Calculated properties

Q: What does PBE+D3(BJ) give for Bi2InSbTe6 [R3m] (ε_biax = +2.4% in the (0001) plane, all other strains zero)?
A: The strain energy E_s is 10.17 meV/atom and the mean in-plane normal stress in the tension-positive convention is 2.016 GPa.

Experimentally, TiO2 (anatase, I41/amd) has a hole mass of 0.8 m_e.
Q: What does DFT-PBEsol give for titanium dioxide (TiO2) [Fd-3m] (remark: doubtful)?
A: The hole effective mass (harmonic mean over directions) is 1.289 m0.

Task: estimate the optB86b-vdW result for Ba2TiSnO6 [Pmm2].
Answer: volume per atom 13.6 Å^3/atom

Task: estimate the DFT (LDA) result for BiS [Fm-3m].
Answer: electronic density of states near the Fermi level (within about 0.2 eV) 0.709 states/eV per atom and Fermi-surface average of v_F 8.900 10⁵ m/s

Q: What does DFT-PBEsol give for In2GaS3 [Immm]?
A: The electronic density of states near the Fermi level (within about 0.2 eV) is 0.309 states/eV per atom.

Q: What does MACE-MPA-0 (machine-learned potential) give for Sn3Pb4Si3 [Cm]?
A: The G_H is 11.15 GPa, the VRH-averaged elastic modulus E is 30.57 GPa, the Hill-averaged Poisson ratio is 0.371, the polycrystalline longitudinal sound velocity is 2.891 km s⁻¹, the v_t (polycrystal) is 1.309 km s⁻¹ and the Debye temperature from elastic constants is 137.8 K.

Q: What does PBE+D3(BJ) give for TaMoS4 [Cm] (+1.5% biaxial strain parallel to (100))?
A: The a-axis lattice constant is 11.85 Å, the lattice constant b is 3.282 Å, the cell parameter along the c axis is 5.695 Å, the crystal density is 6.154 g/cm3, the mean distance to the closest neighbouring atom is 2.430 Å and the smallest first-neighbour distance of molybdenum is 2.425 Å.

Task: estimate the HSE06@PBE result for GeSi2N4 [P2_1/m] (+1.6% biaxial strain parallel to (001)).
Answer: theoretical smallest valence-to-conduction band gap at the same k-point 4.883 eV

Task: estimate the SevenNet-l3i5 (machine-learned potential) result for TaNbSe5 [I4mm] (remark: without LO-TO splitting).
Answer: ω_max(Γ) 277 1/cm

Q: What does PBE+D3(BJ) give for CaMgCl4 [P2/m]?
A: The volume per atom is 24.9 Å^3/atom.

Task: estimate the DFT-PBE result for La3V2B3C3 [P6_3/m].
Answer: volume per atom 16.0 Å^3/atom

Task: estimate the DFT (LDA) result for lead titanate (PbTiO3) [P4mm] (+3.6% biaxial strain parallel to (001)).
Answer: lowest zone-center optical phonon frequency (negative if imaginary) -155.5 1/cm

Q: What does DFT (LDA) give for GaAlN2 [Pmn21]?
A: The volume per atom is 10.7 Å^3/atom.

Task: estimate the DFT-PBE result for GdYO2 [R3m] (-2% biaxial strain parallel to (0001)) (remark: doubtful).
Answer: electronic density of states near the Fermi level (within about 0.2 eV) 0.759 states/eV per atom and spin polarisation of the electronic states near the Fermi level 10.63 %

In experiments on FeNi (alloy, Fm-3m), the Debye temperature is 419 K (from elastic constants, from low-temperature single-crystal elastic constants).
Q: What does DFT-r2SCAN give for L10 FeNi [P4/mmm]?
A: The polycrystalline longitudinal sound velocity is 5.904 km s⁻¹, the v_t (polycrystal) is 3.036 km s⁻¹ and the Debye temperature from elastic constants is 452.9 K.

Task: estimate the DFT-PBEsol result for PbSi7C4Ge4 [P3m1] (pressurized to 5 GPa).
Answer: a-axis lattice constant 3.003 Å, cell parameter along the c axis 29.82 Å, crystal density 5.292 g/cm3, mean distance to the closest neighbouring atom 2.091 Å, smallest first-neighbour distance of lead 3.003 Å and longest Pb bond length in the first coordination shell 3.223 Å

Task: estimate the DFT-PBE result for InAl2NAs2 [Imm2].
Answer: formation energy -0.28 eV per atom

Task: estimate the Stillinger-Weber (force field) result for CdHgSSe [R3m] (-3% biaxial strain in the (0001) plane) (remark: without LO-TO splitting).
Answer: ω_max(Γ) 354 1/cm

Q: What does DFT-PBEsol give for Hf2WVO8 [Cmmm] (+1% biaxial strain parallel to (100))?
A: The volume per atom is 11.9 Å^3/atom.

Q: What does LAK give for In4Ga2P3Sb3 [Cm] (-0.8% biaxial strain parallel to (001))?
A: The strain energy E_s is 1.225 meV/atom and the mean in-plane normal stress in the tension-positive convention is -0.814 GPa.

Q: What does DFT-PBEsol give for Pd [Fm-3m]?
A: The electronic density of states near the Fermi level (within about 0.2 eV) is 2.264 states/eV per atom and the Fermi-surface average of v_F is 2.781 10⁵ m/s.

Task: estimate the SCAN result for WHf3O8 [C2/m] (fixed WTi3O8 cell).
Answer: theoretical band gap 0.00 eV

Task: estimate the GW (G0W0 from PBE) result for ordered MgS0.5Se0.5 [P3m1].
Answer: theoretical band gap 4.33 eV

Task: estimate the optB86b-vdW result for ordered GaTe0.5Se0.25S0.25 [P3m1].
Answer: volume per atom 26.7 Å^3/atom

Task: estimate the PET-OMat-S (machine-learned potential) result for CoMgCr4O8 [F-43m] (remark: not the ground state).
Answer: G_H 80.55 GPa, VRH-averaged elastic modulus E 208.3 GPa, elastic tensor component C11 248.2 GPa, elastic tensor component C12 127.3 GPa, elastic tensor component C44 97.66 GPa and Hill-averaged Poisson ratio 0.293

In the lab, GeO2 (rutile, P42/mnm) shows an optical gap of 5.35 eV (direct-allowed transition).
Task: estimate the WC result for germanium dioxide (GeO2) [I4_1/amd].
Answer: theoretical band gap 2.13 eV

Task: estimate the GLLB-SC result for ordered Sn1.5Ge1.5N4 [C2] (uniaxial strain ∥ [100]: +1%, transverse dimensions constant).
Answer: electron band mass 0.15 m0

Q: What does DFT-r2SCAN give for InGa4AlAs6 [P3m1]?
A: The volume per atom is 23.7 Å^3/atom.

Q: What does DFT (LDA) give for Mg2BiBr [R3m]?
A: The lowest zone-center optical phonon frequency (negative if imaginary) is 35.95 1/cm.

Q: What does MACE-MPA-0 (machine-learned potential) give for Bi2ScAlO6 [R3]?
A: The lowest zone-center optical phonon frequency (negative if imaginary) is 70.48 1/cm.

Q: What does PET-MAD-S 1.6 (machine-learned potential) give for a sheet of Bi2S3 (+1% biaxial strain in its plane)?
A: The strain energy E_s is 1.455 meV/atom and the mean normal membrane stress (tension positive) is 0.811 N/m.

Task: estimate the DFT (LDA) result for KScPb2O6 [Amm2] (remark: doubtful).
Answer: electronic density of states near the Fermi level (within about 0.2 eV) 0.122 states/eV per atom